Simulation summary

Ba₆BiB₃S₁₂ (space group P2₁/c) by rVV10 => mean atomic volume 25.9 Å3/atom [lab value: volume 25.68 Å³/atom (293 K, diffraction)]
monoclinic GeP (space group C2/m) by PBE0 (remark: it relaxed far from the starting structure) => calculated direct gap Eg^dir 2.77 eV [lab value: band gap 0.9 eV]
orthoferrite TmFeO₃ by r2SCAN0 (remark: 4f levels left out) => calculated direct gap Eg^dir 5.17 eV
Mn2Al3Si3O11(OH)3 (space group P21/m) by PBEsol, at 300 K with vibrations, on the crystal relaxed again in that => mean atomic volume 9.1 Å3/atom [lab value: volume 9.33 Å³/atom (diffraction)]
LaOs₂ (space group P6₃/mmc) by r2SCAN+D4 => lattice parameter a 5.330 angstrom, unit-cell parameter c 9.285 angstrom [lab value: a = 5.419, c = 9.083 Å (MgZn2 type (C14))]
hcp Zn (space group P63/mmc) by r2SCAN => lattice parameter a 2.623 angstrom, unit-cell parameter c 4.812 angstrom [lab value: a = 2.66, c = 4.95 Å (hcp)]
skutterudite CoAs₃ (space group Im3̄) by r2SCAN+rVV10 => polycrystalline shear modulus G 98.7 GPa, E_iso 235 GPa, Poisson coefficient ν in the isotropic approximation 0.193, c11 278 GPa, c12 52.8 GPa, c13 52.8 GPa
spinel-type K₂Hg(CN)₄ by PBE+D3 => ΔHf 0.04 eV/atom [lab value: formation enthalpy -32.2 kJ/mol]
Re₂O₇ (space group P2₁2₁2₁) by r2SCAN+rVV10 => mean atomic volume 13.8 Å3/atom [lab value: volume 14.38 Å³/atom (diffraction)]
rhombohedral CrBr₃ by revPBE (remark: it relaxed far from the starting structure) => ΔHf -0.82 eV/atom [lab value: formation enthalpy -433 kJ/mol (298 K)]
Ba₃Gd₂P₄S₁₆ (space group Pbcn) by r2SCAN0 => calculated energy band gap 4.38 eV
AuCu3-type LuPt₃ by PET-OMat (a learned potential that was trained on PBE), at its own relaxed structure and not DFT's => ΔHf -1.09 eV/atom
CdI2-type MnI₂ by LAK => μ_spin(Mn) 4.58 Bohr magnetons [lab value: ordered moment 4.6 μB (trigonal, for Mn, 1.3 K)]
LaAl (space group Cmcm) by PET-OMat (a learned potential that was trained on PBE), at its own relaxed structure and not DFT's => mean atomic volume 26.6 Å3/atom
Rb₂Zn₃(SeO₃)₄ (space group P2₁/c) by PBE => lattice constant b 7.340 angstrom, unit-cell parameter c 15.189 angstrom, β angle 94.86 deg
RbBi₂ (space group Fd3̄m) by BLYP => mean atomic volume 41.2 Å3/atom